formula, symmetry, system, functional, remark, result, expt.
rock-salt YSe, "Fm-3m, no. 225", -, DFT (r2SCAN), -, density of states N(E) averaged over approximately EF ± 0.2 eV 0.492 states/eV per atom; mean Fermi speed 8.554 10⁵ m/s, -
EuGa2, "P6/mmm, no. 191", -, DFT (PBEsol), doubtful, density of states N(E) averaged over approximately EF ± 0.2 eV 1.278 states/eV per atom; spin polarization ratio near the Fermi energy 56.99 %, -
RbOs2C6, Fd-3m, on the lattice of RbOs2O6, r²SCAN+rVV10, doubtful: the cell isn't fully relaxed, magnetization M 0.00 Bohr magnetons per atom, -
LaGe2TaO8, "I-4m2, no. 119", -, DFT (PBEsol), -, D_calc 6.511 g/cc; mean distance to the closest neighbouring atom 1.843 Å; cell parameter a 6.969 Å; cell parameter along the c axis 6.230 Å; mean distance d_avg of the 4 nearest atoms from the Ge site 1.767 Å, -
BiTaS4, "P2/m, no. 10", -, PBE+D3(BJ), -, D_calc 6.352 g/cc; mean distance to the closest neighbouring atom 2.506 Å; cell parameter a 5.585 Å; lattice constant b 3.618 Å; cell parameter along the c axis 6.709 Å; conventional unit cell angle β 92.44 °, -
TiSi2C2Sn, "P3m1, no. 156", -, rev-vdW-DF2, -, volume per atom 14.4 Å3/atom, -
CsW2N6, "Fd-3m, no. 227", -, DFT (PBEsol), doubtful, enthalpy of formation 0.43 eV atom⁻¹, -
B2 ScAl, -, -, DFT (PBEsol), -, cell parameter a 3.342 Å; D_calc 3.201 g/cc; mean distance to the closest neighbouring atom 2.894 Å; shortest center-to-vertex distance in the Al coordination polyhedron 2.894 Å; distance from Al to its farthest first-shell neighbor 2.894 Å, "a = 3.45 Å (CsCl type, 298 K)"
Ge5Si3, "P3m1, no. 156", (0001) in-plane biaxial strain of +1%, PET-OMat-S (machine-learned potential), -, volume per atom 22.8 Å3/atom, -
ZrN, "F-43m, no. 216", -, SevenNet-0 (machine-learned potential), -, volume per atom 15.5 Å3/atom, ZrN (Fm-3m): volume = 11.99 Å³/atom (diffraction)
La2TiFeO6, "R-3, no. 148", "(0001)-plane biaxial strain: +2%, cell clamped out of plane", MS2, -, largest atomic spin magnetic moment 0.023 Bohr magnetons, -
BaLaFe2O6, "R32, no. 155", -, PBEsol+U, -, density of states N(E) averaged over approximately EF ± 0.2 eV 0.106 states/eV per atom; spin polarization ratio near the Fermi energy 99.69 %; largest atomic spin magnetic moment 3.653 Bohr magnetons, -
TaWCN, "R3m, no. 160", -, DFT (PBE), -, density of states N(E) averaged over approximately EF ± 0.2 eV 0.303 states/eV per atom; mean Fermi speed 6.925 10⁵ m/s, -
CsCl-type CoAl, -, -, DFT (PBEsol), -, density of states N(E) averaged over approximately EF ± 0.2 eV 0.450 states/eV per atom; mean Fermi speed 3.086 10⁵ m/s, -
Pb3SSe2, "C2/m, no. 12", (001) in-plane biaxial strain of +3.6%, DFT (LDA), -, volume per atom 27.0 Å3/atom, -
AlN, -, -, DFT (PBE), -, polycrystalline shear modulus in the Voigt-Reuss-Hill approximation 120.5 GPa; Young's modulus (Voigt–Reuss–Hill average) 299.2 GPa; elastic stiffness constant C11 372.6 GPa; elastic stiffness constant C12 127.2 GPa; elastic stiffness constant C13 97.33 GPa, "shear modulus = 126 GPa (ceramic, hot-pressed), Young's modulus = 320 GPa (ceramic, 170 W/m/K grade substrate), C11 = 390 GPa (wurtzite), C12 = 140 GPa (hexagonal, single crystal, extracted by fitting measured SAW data, surface acoustic wave velocities), C13 = 99 GPa (wurtzite, 298 K)"